Calculated properties

Task: estimate the HSE06 result for orthorhombic GaBiO₃ (space group #54) (-2.4% axial strain in the [001] direction).
Answer: calculated minimum direct energy gap 3.235 eV

Task: estimate the DD-RSH-CAM result for monoclinic AlAgSO₅ (space group #15).
Answer: calculated minimum direct energy gap 6.889 eV

Task: estimate the HSE06 result for monoclinic Ba₄SbICl₄ (space group #8) (+1.5% axial strain in the [010] direction).
Answer: calculated minimum direct energy gap 2.398 eV

Q: What does HISS give for trigonal LiRbTeBr₆ (space group #149)?
A: The calculated minimum direct energy gap is 3.625 eV, the G_VRH is 4.88 GPa, the VRH-averaged elastic modulus E is 12.74 GPa, the single-crystal elastic constant C11 is 21.35 GPa, the single-crystal elastic constant C12 is 8.84 GPa and the single-crystal elastic constant C13 is 7.35 GPa.

Q: What does HSE06 give for rhombohedral ordered Ge₀.₆₂₅Si₀.₃₇₅ (space group #160) (+2.4% [112̄0] uniaxial strain, lateral dimensions fixed)?
A: The calculated minimum direct energy gap is 1.044 eV, the elastic strain energy is 6.485 meV/atom and the σ_uniaxial (tensile > 0) is 3.892 GPa.

Q: What does HSE06 give for LuInV2O8 (space group I-4m2)?
A: The calculated minimum direct energy gap is 4.285 eV.

Task: estimate the r2SCANh result for monoclinic PtSiS₃ (space group #12).
Answer: calculated minimum direct energy gap 2.764 eV

Q: What does DD-RSH-CAM+SOC give for rhombohedral BiLi₂NaI₆ (space group #146)?
A: The calculated minimum direct energy gap is 3.024 eV.

Task: estimate the HSE06 result for Rb2TlI3 (space group Immm) (+1.5% biaxial strain in the (001) plane, other dimensions held).
Answer: calculated minimum direct energy gap 4.236 eV, elastic strain energy 1.687 meV/atom and mean biaxial stress (tension positive) 0.352 GPa

Q: What does HSE06 give for orthorhombic OsSb₄ (space group #20)?
A: The calculated minimum direct energy gap is 1.149 eV.

When TiO2 (anatase, I41/amd) is measured, the smallest direct gap is 3.98 eV (experiment quoted from earlier work).
Task: estimate the LDA result for TiO2(B) (space group C2/m).
Answer: calculated minimum direct energy gap 2.876 eV

Task: estimate the LDA (VWN) result for Rb2CaCdAs2 (space group P-4m2).
Answer: calculated minimum direct energy gap 0.465 eV